Crystal & Space group & Case & Functional & Remark & Result & measured \\
\hline
MoSeTe & P-6m2 & -2.25% biaxial strain in the (0001) plane, other dimensions held & HSE06@PBE & - & calculated band-gap energy 0.76 eV & - \\
ordered SnS$_{0.5}$Se$_{1.5}$ & P3m1 & - & LDA & - & atomic volume 23.9 Å^3/atom & - \\
w-BN & P63mc & -2% uniaxial strain along [11-20] & PBEsol & - & strain-induced change in total energy 7.164 meV atom⁻¹; uniaxial stress (+ tensile, − compressive) -19.53 GPa & - \\
IrAl2 & P4/mmm & - & rev-vdW-DF2 & - & electronic DOS in a window of about ±0.2 eV centered on the Fermi energy 0.305 states/eV per atom; ⟨v$_F$⟩ 8.935 10⁵ m/s & - \\
ordered Sn$_{0.5}$Si$_{0.5}$O$_2$ & Cmmm & - & HSE06@PBE & - & calculated band-gap energy 4.32 eV & - \\
scandium bismuth oxide ScBiO$_3$ & R3c & - & r2SCAN & - & atomic volume 13.8 Å^3/atom & ScBiO3 (C2): volume 13.73 Å³/atom (diffraction) \\
Hf$_3$SSe$_5$ & R3 & +1% biaxial strain in the (0001) plane & PET-OMat-S+D3(BJ) (machine-learned potential) & - & strain-induced change in total energy 2.083 meV atom⁻¹; average in-plane stress (tensile positive) 1.377 GPa & - \\
FeSi-type cobalt monogermanide & - & - & PBE & without LO-TO splitting & top zone-centre optical mode 285 cm^-1 & - \\
ordered Ge$_{0.25}$Si$_{0.75}$O$_2$ & P$\bar{4}$ & - & PBE0 & - & calculated band-gap energy 7.76 eV & - \\
Bi$_3$SbSeTe$_5$ & Cm & +1% biaxial strain in the (100) plane & PBE+D3(BJ) & - & atomic volume 32.5 Å^3/atom & - \\
SiGe & Cm & +0.75% shear strain between [001] and [010] & HSE06@PBE & - & calculated band-gap energy 1.03 eV & Si0.5Ge0.5 (alloy, amorphous): optical gap 1.45 eV (film, hydrogenated a-Si,Ge:H, about 50 at.% Ge, glow discharge, Tauc plot) \\
rubidium tetrafluoroferrate(III) (RbFeF$_4$) & Pmmn & - & r2SCAN & - & magnetic moment 0.00 μB per atom & - \\
lead zinc selenide PbZnSe$_2$ & R$\bar{3}$m & -3.6% biaxial strain in the (0001) plane, other dimensions held & PBEsol & - & frequency of the lowest Γ-point optical mode (negative values denote imaginary frequencies) 72.96 cm^-1 & - \\
TaRuCN & P4/mmm & - & r2SCAN+rVV10 & doubtful: it includes the strain energy of another functional's geometry & E$_f$ -0.15 eV atom⁻¹ & - \\
rhombohedral lead zirconium oxide & R3m & - & PBE & - & structural energy difference relative to the Pm$\bar{3}$m form -49.96 meV atom⁻¹ & - \\
HfTa2NbN4 & P-6m2 & +3.6% biaxial strain in the (0001) plane & PBEsol & - & a 3.089 Å; lattice constant c 10.83 Å; crystal density 12.79 g/cm^3; mean nearest-neighbor separation 2.228 Å; smallest first-neighbour distance of nitrogen 2.210 Å; longest N–neighbour distance in the first coordination sphere 2.266 Å & - \\
Pt-Sn compound PtSn$_4$ & Ccce & - & PBEsol & - & electronic DOS in a window of about ±0.2 eV centered on the Fermi energy 0.316 states/eV per atom & - \\
manganese diiodide (MnI$_2$) & P4/mmm & - & PBE+D3(BJ) & not the ground state & magnetic moment 1.62 μB per atom & - \\
HfTiSe4 & C2/m & - & PBE+D3(BJ) & - & electronic DOS in a window of about ±0.2 eV centered on the Fermi energy 0.206 states/eV per atom & - \\
cobalt nickel bromide CoNiBr$_4$ & - & 2D slab, +2.25% biaxial strain in its plane & LDA & - & largest on-site spin moment 2.310 Bohr magnetons; strain-induced change in total energy 7.141 meV atom⁻¹; mean in-plane 2D stress (positive = tensile) 1.344 N/m & - \\
MgAl$_2$S$_2$Se$_2$ & C2 & - & PBEsol & - & hole conductivity effective mass (directional harmonic mean) 1.157 m0 & - \\
C3Hf3N8 & Imm2 & - & PBE & - & frequency of the lowest Γ-point optical mode (negative values denote imaginary frequencies) -138.0 cm^-1 & - \\
CdCl2-type cobalt dichloride & - & - & r2SCAN & - & magnetic moment 1.00 μB per atom & - \\
α-gallia & - & +2% uniaxial strain along [0001] & r2SCAN & - & hole conductivity effective mass (directional harmonic mean) 1.301 m0; strain-induced change in total energy 3.661 meV atom⁻¹; uniaxial stress (+ tensile, − compressive) 6.124 GPa & - \\